Calculated properties

[r2SCAN meta-GGA] fluorite-type CuAl2: volume = 15.7 Å³/atom [experimental value: CuAl2 (I4/mcm): volume 14.96 Å³/atom (diffraction)]
[r2SCAN meta-GGA] ScOsP [No. 189]: volume = 14.9 Å³/atom
[r2SCAN+rVV10] ZrBeSi [P63/mmc]: volume = 14.4 Å³/atom
[r2SCAN meta-GGA] Rb3YV2O8 [No. 164]: volume = 17.5 Å³/atom